Computed values

Q: What does HSE06+D3(BJ) give for triclinic C28H24N2O4S4 [P-1] (remark: doubtful: the cell isn't fully relaxed)?
A: The calculated electronic band gap is 1.9 eV.

Q: What does r2SCAN give for hexagonal WNi3 [P6_3/mmc]?
A: The electronic density of states near the Fermi level (within about 0.2 eV) is 0.911 states/eV per atom.

Task: estimate the r2SCAN+D4+SOC result for triclinic C8H20Cu2I2N4S4 [P-1].
Answer: calculated electronic band gap 2.1 eV

Q: What does mBEEF give for monoclinic strontium tungsten oxide (SrWO4) [P2/c] (+3% strain along [001], no Poisson relaxation) (remark: doubtful)?
A: The average electron effective mass is 5.57 m₀.

Task: estimate the PBEsol result for orthorhombic Zr6AlCrO2 [Amm2].
Answer: calculated electronic band gap 0.0 eV

Task: estimate the LDA result for Sc3Ni2Cd [P4/mmm].
Answer: atomic volume 17 Å³/atom

Task: estimate the PBEsol result for rhombohedral Cu3CdHfO6 [R3m].
Answer: atomic volume 13 Å³/atom

Task: estimate the HSE06 result for Nb5Ni2 [I4/mmm].
Answer: atomic volume 16 Å³/atom

Q: What does WC give for trigonal Zr3NbAl2C2 [P3m1] (+2% equibiaxial strain in (0001), other strain components zero)?
A: The electronic density of states near the Fermi level (within about 0.2 eV) is 0.382 states/eV per atom, the elastic strain energy is 13.58 meV/atom and the average in-plane normal stress (+ tensile, − compressive) is 6.243 GPa.

Q: What does SevenNet-0 (machine-learned potential) give for Ni8AgAu [P2/m]?
A: The Voigt–Reuss–Hill shear modulus is 47.25 GPa, the E_VRH is 128.3 GPa, the isotropic Poisson ratio (VRH) is 0.357, the aggregate compressional wave velocity VP is 4.533 km s⁻¹, the polycrystalline transverse sound velocity is 2.135 km s⁻¹ and the elastic-constant Debye temperature TD is 309.0 K.

Q: What does EAM (force field) give for rhombohedral Ti3Co4Pt [R-3m]?
A: The lowest Γ-point phonon frequency excluding acoustic modes (imaginary reported as negative) is 81.59 cm⁻¹.

Task: estimate the HSE06 result for monoclinic Cs2LaYO4 [P2/m].
Answer: enthalpy of formation -2.7 eV atom⁻¹

Q: What does r2SCAN give for tetragonal Ba3Tl2O6 [I4/mmm]?
A: The theoretical density is 7.491 g/cm^3, the mean nearest-neighbour distance is 2.301 angstrom, the a is 4.347 angstrom, the unit cell dimension c is 21.51 angstrom and the Tl-site bond length averaged over the 5 nearest neighbours is 2.201 angstrom.

Q: What does OFR2 give for RbPbRhF6 [F-43m]?
A: The atomic volume is 14 Å³/atom.

Q: What does HSE06 give for tetragonal germanium(IV) sulfide (GeS2) [I-42d] (+3% strain along [001], no Poisson relaxation)?
A: The mean nearest-neighbour distance is 2.232 angstrom, the shortest S nearest-neighbour distance is 2.232 angstrom and the longest S–X distance (X = first-shell neighbor) is 2.232 angstrom.

Task: estimate the DD-r2SCANH result for tetragonal MgPb2ZnTe4 [I-4].
Answer: calculated Eg^dir 2.188 eV

Task: estimate the LDA result for Ruddlesden-Popper Ba2ZrO4 [I4/mmm] (+3% uniaxial strain along [001]).
Answer: elastic strain energy 7.509 meV/atom and uniaxial tensile stress (negative in compression) 4.880 GPa

Task: estimate the rev-vdW-DF2 result for orthorhombic germanium(II) sulfide.
Answer: atomic volume 21 Å³/atom
Experiment gives GeS (Pnma) a volume of 20.48 Å³/atom (diffraction).

Task: estimate the mBJ result for orthorhombic CH4N2Te [Pnma].
Answer: average electron effective mass 1.77 m₀

Task: estimate the PBEsol result for trigonal B2Al2NP3 [P3m1] (+0.5% strain applied along the [11-20] axis).
Answer: electronic density of states near the Fermi level (within about 0.2 eV) 0.134 states/eV per atom, elastic strain energy 0.214 meV/atom and uniaxial tensile stress (negative in compression) 0.975 GPa

Q: What does r2SCAN give for β-germanium(IV) nitride [P6_3/m] (shear strain of +1.2% between the [1-100] and [11-20] directions)?
A: The elastic strain energy is 0.470 meV/atom and the shear stress is 0.984 GPa.

Task: estimate the r2SCAN result for MnFe6Ge6 [Immm].
Answer: enthalpy of formation -0.1 eV atom⁻¹

Q: What does MACE-MPA-0 (machine-learned potential) give for cubic Pb2ScBiO6 [Fm-3m]?
A: The atomic volume is 15 Å³/atom.

Task: estimate the Stillinger-Weber (force field) result for monoclinic Cd4HgTe2Se3 [Cm] (+3% (100) biaxial strain).
Answer: elastic strain energy 14.81 meV/atom and average in-plane normal stress (+ tensile, − compressive) 2.544 GPa

Q: What does PBEsol+U give for cubic nickel orthogermanate (Ni2GeO4) [Fd-3m]?
A: The largest local spin magnetic moment μ_spin is 1.730 Bohr magnetons.
In the lab, Ni2GeO4 (Fd-3m) shows an ordered moment of 2.2 μB (cubic, for Ni, 4.2 K).

Task: estimate the mTASK result for hexagonal molybdenum(IV) selenide (MoSe2) [P-6m2] (at 1 gigapascals).
Answer: optical absorption threshold at 10 per micron 1.929 eV, reflectivity R(λ = 589 nm) 36.08 %, refractive index at 589 nm 3.906, 589 nm extinction coefficient 0.611, refractive index at 193 nm 1.799 and 193 nm extinction coefficient 2.231
Measurements on MoSe2 (2H, P63/mmc) at ambient pressure find a refractive index of 4.93 (at 590 nm, Kramers-Kronig reflectivity).

Task: estimate the HSE06 result for monoclinic MgBi2O4 [C2/m] (at 6 gigapascals).
Answer: calculated electronic band gap 2.8 eV

Task: estimate the LAK result for hexagonal Ga2S3 [P61].
Answer: calculated Eg^dir 2.701 eV
In the lab, Ga2S3 (Cc) shows a band gap of 3.2 eV.

Q: What does PBEsol give for tetragonal ZnGeTe2 [P4/mmm]?
A: The electronic density of states near the Fermi level (within about 0.2 eV) is 0.318 states/eV per atom and the average band velocity magnitude at EF is 5.210 10⁵ m/s.

Q: What does rVV10 give for C7H8S [P21] (+1.2% biaxial strain in the (010) plane)?
A: The average electron effective mass is 1.35 m₀.

Task: estimate the evGW0@r2SCAN result for HfAl2F8 [C2/m].
Answer: calculated Eg^dir 6.803 eV

Task: estimate the LDA result for tetragonal Y2CuAl [P4/mmm].
Answer: electronic density of states near the Fermi level (within about 0.2 eV) 0.695 states/eV per atom and average band velocity magnitude at EF 3.241 10⁵ m/s